At the DFT-r2SCAN level, Ca₃Ta₄O₁₂F₂ in R-3m, rhombohedral shows a shear modulus G of 97 GPa and a Young's modulus of elasticity of 239 GPa.
According to DFT-r2SCAN, ZnGa₂O₄ in R-3, rhombohedral has a shear modulus G of 35 GPa and a Young's modulus of elasticity of 96 GPa. As measured, ZnGa2O4 (Fd-3m) has a Young's modulus of 227 GPa (polycrystal).
According to DFT-r2SCAN, Nb₄O₅ in Cmmm, orthorhombic has a shear modulus G of 116 GPa and a Young's modulus of elasticity of 297 GPa.
According to r²SCAN+rVV10, Zr₄BN₂ in Cmcm, orthorhombic has a shear modulus G of 120 GPa and a Young's modulus of elasticity of 300 GPa.